Task: estimate the GFN1-xTB (tight binding) result for monoclinic SnSi2Ge3 [#8] (Cm configuration, 44% heteroatomic pairs).
Answer: modulus of rigidity (Hill average) 31.65 GPa and polycrystalline Young's modulus (Hill) 82.52 GPa

Task: estimate the MACE-MPA-0 (machine-learned potential) result for rhombohedral Sc5BN6 [#155].
Answer: modulus of rigidity (Hill average) 52.21 GPa, polycrystalline Young's modulus (Hill) 140.8 GPa, ν_VRH 0.348, polycrystalline P-wave velocity 8.008 km s⁻¹, v_t (polycrystal) 3.862 km s⁻¹ and Debye temperature from elastic constants 554.9 K

Q: What does MACE-MPA-0 (machine-learned potential) give for orthorhombic Sn8NiPd [#21]?
A: The modulus of rigidity (Hill average) is 18.04 GPa and the polycrystalline Young's modulus (Hill) is 48.90 GPa.

Q: What does r2SCAN give for orthorhombic iron diarsenide (FeAs2) [#58]?
A: The modulus of rigidity (Hill average) is 127.0 GPa, the polycrystalline Young's modulus (Hill) is 297.3 GPa, the ν_VRH is 0.171, the polycrystalline P-wave velocity is 6.489 km s⁻¹ and the v_t (polycrystal) is 4.090 km s⁻¹.

Q: What does PET-OMat-S (machine-learned potential) give for MgSn2SSe2 [P-3m1]?
A: The modulus of rigidity (Hill average) is 25.72 GPa, the polycrystalline Young's modulus (Hill) is 66.89 GPa, the single-crystal elastic constant C11 is 85.17 GPa, the single-crystal elastic constant C12 is 35.13 GPa, the single-crystal elastic constant C13 is 44.79 GPa and the single-crystal elastic constant C33 is 82.84 GPa.

Q: What does GFN1-xTB (tight binding) give for AgCuCl2 [R-3m]?
A: The modulus of rigidity (Hill average) is 16.30 GPa, the polycrystalline Young's modulus (Hill) is 45.57 GPa, the single-crystal elastic constant C11 is 91.07 GPa, the single-crystal elastic constant C12 is 55.37 GPa and the single-crystal elastic constant C13 is 72.06 GPa.

Q: What does MACE-MPA-0 (machine-learned potential) give for monoclinic BiSnAu10 [#5]?
A: The modulus of rigidity (Hill average) is 9.63 GPa and the polycrystalline Young's modulus (Hill) is 28.02 GPa.

Task: estimate the SevenNet-0 (machine-learned potential) result for post-perovskite calcium ruthenium trioxide.
Answer: modulus of rigidity (Hill average) 54.44 GPa, polycrystalline Young's modulus (Hill) 144.9 GPa, ν_VRH 0.331, polycrystalline P-wave velocity 6.288 km s⁻¹, v_t (polycrystal) 3.159 km s⁻¹ and Debye temperature from elastic constants 467.1 K
Experimentally, it has a Debye temperature of 607 K (polycrystal, calorimetric, low-temperature heat capacity).

Q: What does PET-MAD-S 1.6 (machine-learned potential) give for tetragonal GaAlCuSe4 [#82]?
A: The modulus of rigidity (Hill average) is 18.81 GPa, the polycrystalline Young's modulus (Hill) is 48.98 GPa, the single-crystal elastic constant C11 is 54.40 GPa, the single-crystal elastic constant C12 is 32.63 GPa, the single-crystal elastic constant C13 is 34.26 GPa and the single-crystal elastic constant C33 is 61.43 GPa.

Task: estimate the PET-MAD-S 1.6 (machine-learned potential) result for orthorhombic BeKN [#64].
Answer: modulus of rigidity (Hill average) 49.03 GPa, polycrystalline Young's modulus (Hill) 115.7 GPa, ν_VRH 0.180, polycrystalline P-wave velocity 7.009 km s⁻¹, v_t (polycrystal) 4.378 km s⁻¹ and Debye temperature from elastic constants 603.9 K

Q: What does PBE give for trigonal Sn3SSe2 [#164] (in the unit cell of Pb3SSe2) (remark: doubtful)?
A: The modulus of rigidity (Hill average) is 26.53 GPa, the polycrystalline Young's modulus (Hill) is 63.75 GPa, the single-crystal elastic constant C11 is 68.84 GPa, the single-crystal elastic constant C12 is 16.40 GPa, the single-crystal elastic constant C13 is 21.74 GPa and the single-crystal elastic constant C33 is 62.71 GPa.

Q: What does PBEsol give for CsRbMnH6 [F-43m] (on the lattice of CsKMnH6)?
A: The modulus of rigidity (Hill average) is 6.25 GPa, the polycrystalline Young's modulus (Hill) is 16.66 GPa, the single-crystal elastic constant C11 is 25.01 GPa, the single-crystal elastic constant C12 is 12.26 GPa, the single-crystal elastic constant C44 is 6.18 GPa and the largest single-site spin moment (m_max) is 3.063 μ_B.